First-principles data

Al<sub>2</sub>As<sub>3</sub>In<sub>2</sub>Sb [R3m] was studied in PBEsol, where its enthalpy of formation equals -0.22 eV per atom.
Ta2Nb3 [Fmmm] was studied in HSEsol, where its DOS near E<sub>F</sub> (about ±0.2 eV) equals 1.151 states/eV per atom.
V2Pb [I4/mmm] was studied in HSE06, where its C13 equals 100.5 GPa, its C33 equals 207.6 GPa, its C44 equals 77.70 GPa, its VRH Poisson's ratio equals 0.327, its longitudinal sound velocity v<sub>l</sub> (polycrystalline) equals 4.663 km/s and its transverse sound velocity v<sub>t</sub> of the polycrystalline aggregate equals 2.364 km/s.
Within r²SCAN, TaRhRu2 [I-4m2] is found to have a basal-plane ρλ of 6.680 10⁻¹⁶ Ω m² and a ρλ along the c-axis of 7.810 10⁻¹⁶ Ω m².
Ga<sub>3</sub>InN<sub>3</sub>Sb [Pm] was studied in PBEsol, where its mean atomic volume equals 16.7 Å³/atom.
Within PBEsol, As<sub>2</sub>GaIn<sub>2</sub>Sb [P3m1] is found to have a softest optical mode frequency at q = 0 (negative if unstable) of 32.82 1/cm, an average κ<sub>L</sub> at room temperature of 7.573 W/(m K), a lattice contribution to the thermal conductivity normal to the c axis at room temperature of 7.957 W/(m K), a c-axis lattice thermal conductivity at room temperature of 6.806 W/(m K) and a mean κ<sub>lat</sub> of the monoisotopic crystal at room temperature of 7.605 W/(m K).
VW2NbSi4 [Pmm2] was studied in MS1, where its DOS near E<sub>F</sub> (about ±0.2 eV) equals 0.511 states/eV per atom.
Br<sub>2</sub>F<sub>4</sub>GeRb<sub>2</sub> [I4/mmm] (+0.75% biaxial strain in the (100) plane) was studied in HSE06, where its computed direct gap E<sub>g</sub>,dir equals 5.426 eV.
Within LDA, CsGaInO<sub>4</sub>Rb [I-4] is found to have an enthalpy of formation of -1.84 eV per atom.
Ag<sub>2</sub>BaS<sub>4</sub>Sn [I222] was studied in r2SCAN+D3(BJ), where its enthalpy of formation equals -0.99 eV per atom.
Within PBEsol, GaIr<sub>2</sub>Nb [I4/mmm] is found to have a mean atomic volume of 14.8 Å³/atom.
Ag<sub>2</sub>Co<sub>5</sub> [I4/mmm] was studied in PBEsol (remark: without LO-TO splitting), where its top zone-centre optical mode equals 263 1/cm.
Within MACE-MPA-0 (machine-learned potential), GaIn<sub>3</sub>P<sub>4</sub> [P3m1] is found to have an enthalpy of formation of -0.25 eV per atom.
Sn<sub>3</sub>Zn<sub>7</sub> [C2/m] was studied in HSE06, where its computed band gap E<sub>g</sub> equals 0.00 eV.
Ca<sub>8</sub>GeP<sub>2</sub>Sn [I4/mmm] (at 2 GPa) was studied in PBEsol, where its mean atomic volume equals 27.6 Å³/atom.
Within vdW-DF3-opt1, LaIr2B2C [I4/mmm] is found to have a mean atomic volume of 13.0 Å³/atom.
Within r2SCAN+D3(BJ), In<sub>2</sub>MgSe<sub>4</sub> [R-3m] is found to have a mean atomic volume of 27.1 Å³/atom.
Within PET-OMAD-S (machine-learned potential), BeLiP [F-43m] is found to have a longitudinal sound velocity v<sub>l</sub> (polycrystalline) of 9.304 km/s, a transverse sound velocity v<sub>t</sub> of the polycrystalline aggregate of 5.780 km/s and a Θ<sub>D</sub> (elastic) of 814.0 K.
InAl4N5 [Imm2] was studied in HSEsol, where its computed direct gap E<sub>g</sub>,dir equals 3.397 eV. Measurements on Al0.8In0.2N (alloy, P63mc) find a band gap of 4.24 eV (film, along c, 300 K, spectroscopic ellipsometry).
Cu<sub>2</sub>FeI<sub>4</sub> [I-42m] was studied in LDA+U, where its magnetization M equals 0.00 μB/atom.
Al<sub>2</sub>FeRh<sub>3</sub> [P4/mmm] (+1.5% uniaxial strain along [100]) was studied in HSE06, where its magnetization M equals 0.76 μB/atom.
Gd5AsSb4 [I4/mmm] was studied in MACE-MPA-0 (machine-learned potential), where its softest optical mode frequency at q = 0 (negative if unstable) equals 33.34 1/cm.
Ga<sub>2</sub>PSb [R3m] (+2.4% biaxial strain in the (0001) plane, other dimensions held) was studied in r²SCAN, where its softest optical mode frequency at q = 0 (negative if unstable) equals 43.32 1/cm.
Within r2SCAN+rVV10, PbSTe [P63mc] is found to have a computed band gap E<sub>g</sub> of 0.00 eV.
Within r²SCAN, AlCs<sub>2</sub>Te<sub>4</sub>V [C2] is found to have an enthalpy of formation of -0.94 eV per atom.
BaAuO2 [C2/m] was studied in PBEsol, where its Θ<sub>D</sub> (elastic) equals 223.4 K.
Al<sub>3</sub>Hf<sub>2</sub>Mn<sub>2</sub> [P6/mmm] was studied in r²SCAN (remark: not the ground state), where its density ρ equals 7.599 g/cm^3, its nearest-neighbor distance averaged over all atoms equals 2.671 Å, its lattice parameter a equals 5.151 Å, its lattice constant c equals 5.210 Å and its avg. NN distance (Mn) equals 2.512 Å.
CuRu<sub>3</sub>Y<sub>2</sub> [R-3m] was studied in PBEsol, where its enthalpy of formation equals -0.25 eV per atom.
GaMg<sub>2</sub>Zr<sub>2</sub> [I4/mmm] was studied in r²SCAN, where its enthalpy of formation equals -0.25 eV per atom.
Within PBE0, AgO<sub>4</sub>PSr [I-4] is found to have a computed direct gap E<sub>g</sub>,dir of 5.177 eV.
Within PBEsol, AlAs<sub>3</sub>Ga<sub>4</sub>Sb<sub>2</sub> [R3m] (-1.2% biaxial strain in the (10-10) plane) is found to have a softest optical mode frequency at q = 0 (negative if unstable) of 34.72 1/cm.
Au<sub>3</sub>Co [P4/mmm] was studied in EAM (force field) (remark: not the ground state), where its mean atomic volume equals 15.5 Å³/atom.